Calculated properties

With WC, we obtain for BaSiN2 (I-42d, No. 122) a mean electron mass of 0.70 electron masses.
Calculations on CsVOBrCl3 (P1) with DFT (r2SCAN) yield a mean distance from Br to its nearest neighbour of 2.417 Å.
Calculations on GaCuAu4 (Cmmm, No. 65) with DFT-PBEsol yield a bulk modulus of 158 GPa.
Calculations on Sc2InN3 (C2/m) with BEEF-vdW yield a volume of 12.1 Å³ per atom.
With GW (G0W0@r2SCAN), we obtain for Au4NaRbP2 (I-4, No. 82) a calculated smallest direct gap of 0.745 eV.
With PET-MAD-S 1.6 (machine-learned potential), we obtain for CsInS2 (R-3m) a lowest optical phonon at the zone centre (negative if imaginary) of 55.41 cm⁻¹.
With hybrid DFT (HSE06), we obtain for NbYO4 (F-43m, No. 216) a lowest optical phonon at the zone centre (negative if imaginary) of 54.92 cm⁻¹.
With BEEF-vdW, we obtain for Ti3HfN4 (I4/mmm, No. 139) a density of states within about 0.2 eV of the Fermi level of 0.441 states/eV per atom.
With DFT-PBEsol, we obtain for GaCuLa2 (Pmm2, No. 25) a resistivity at 300 K of 87.3 μΩ cm.
Calculations on In2S2Te (I41md) with hybrid DFT (HSE06) yield a calculated band gap of 2.48 eV.
With PET-MAD-S 1.6 (machine-learned potential), we obtain for AuAg3Se2 (R32, No. 155) a bulk modulus of 50 GPa.
Calculations on cubic CdF2 (uniaxial strain ε = -1.5% along [111]) with PET-MAD-S 1.6 (machine-learned potential) yield a mean lattice thermal conductivity at 300 K of 4.727 W/(m K), a lattice thermal conductivity across the c axis at 300 K of 4.473 W/(m K), a lattice thermal conductivity along the c axis at 300 K of 5.235 W/(m K) and a mean lattice thermal conductivity at 300 K with a single isotope of each element of 4.743 W/(m K). In the lab, unstrained CdF2 (Fm-3m) shows a thermal conductivity of 4.3 W/(m K) (300 K) and a thermal conductivity of 4.4 W/(m K) (300 K, steady-state longitudinal heat flow).
Calculations on CsLiCdO2 (C2/m) with DFT-PBEsol yield a static permittivity of 11.4.
With hybrid DFT (HSE06), we obtain for Cu2Sc3Mg3 (P-62m, No. 189) a calculated band gap of 0.00 eV.
With hybrid DFT (HSE06), we obtain for RbPBr6 (C2/m, No. 12) a calculated band gap of 1.57 eV.
With DFT-PBEsol, we obtain for CdZn3S4 (Amm2) (+1.6% biaxial strain in the (001) plane) a static permittivity of 9.5.
Calculations on Zn2MgS2Te (Imm2, No. 44) with DFT (r2SCAN) yield a longest distance from S to its first shell of neighbours of 2.454 Å.
With BLYP, we obtain for Ag2IrNiCu2Al2 (P-4m2) (remark: doubtful: it includes the strain energy of another functional's geometry) an energy of formation of -0.10 eV per atom.
With AM05, we obtain for BN (F-43m) (+3.6% uniaxial strain along [001], other dimensions held) an energy relative to the unstrained cell of 17.91 meV/atom and a uniaxial stress, positive in tension of 27.43 GPa.
With WC, we obtain for hexagonal ZnS a volume of 19.2 Å³ per atom. When ZnS (P63mc) is measured, the volume is 19.81 Å³/atom (diffraction).
Calculations on V3W5 (Im-3m) with DFT (LDA) yield a volume of 14.3 Å³ per atom.
Calculations on In3Zr5 (Cmmm, No. 65) with PET-OMat-S (machine-learned potential) yield a shear modulus (Hill average) of 26.06 GPa, a Young's modulus (Hill average) of 71.16 GPa, a Poisson's ratio (Hill average) of 0.365, a longitudinal speed of sound in a polycrystal of 4.071 km/s, a transverse speed of sound in a polycrystal of 1.877 km/s and an elastic Debye temperature of 223.1 K.
Calculations on NiFrH (Cmcm, No. 63) with BEEF-vdW yield an energy of formation of 0.12 eV per atom.
Calculations on OsTi (R-3m, No. 166) with DFT-PBEsol yield a density of states within about 0.4 eV of the Fermi level of 0.215 states/eV per atom, a shear modulus (Hill average) of 142.7 GPa, a Young's modulus (Hill average) of 364.1 GPa, an elastic constant C11 of 454.3 GPa, an elastic constant C12 of 172.8 GPa and an elastic constant C13 of 184.8 GPa.
With rVV10, we obtain for Sc2CF2 (P-3m1, No. 164) a volume of 12.6 Å³ per atom.
Calculations on ScTa2Ru3 (P4/mmm) with hybrid DFT (HSE06) yield a calculated band gap of 0.00 eV.
With DFT-PBEsol, we obtain for AlCu4 (C2/m, No. 12) an electron-phonon coupling constant λ of 0.241 and an electrons' mean free path at 300 K of 20.76 nm.
Calculations on L12 TiPt3 (Pm-3m) (on the lattice of HfPt3) with SCAN yield a calculated band gap of 0.00 eV.
Calculations on CaF2-type CoSi2 with DFT-PBEsol yield a resistivity at 300 K of 9.1 μΩ cm. Measurements on CoSi2 (Fm-3m) find a resistivity of 15 μΩ cm (fluorite, 298 K, approximate).
With DFT (r2SCAN), we obtain for PbGe2SSeTe (I4mm, No. 107) a lowest optical phonon at the zone centre (negative if imaginary) of -115.1 cm⁻¹.
With BEEF-vdW, we obtain for Ta2O5 (Pbam, No. 55) an energy of formation of -2.81 eV per atom. Experimentally, Ta2O5 (phase not stated) has a formation enthalpy of -2027 kJ/mol.
With PET-OMAD-S+D3(BJ) (machine-learned potential), we obtain for HfZrPtS6 (P3m1) (+2.25% biaxial strain in the (0001) plane) an energy relative to the unstrained cell of 9.970 meV/atom and a mean in-plane stress, positive in tension of 3.676 GPa.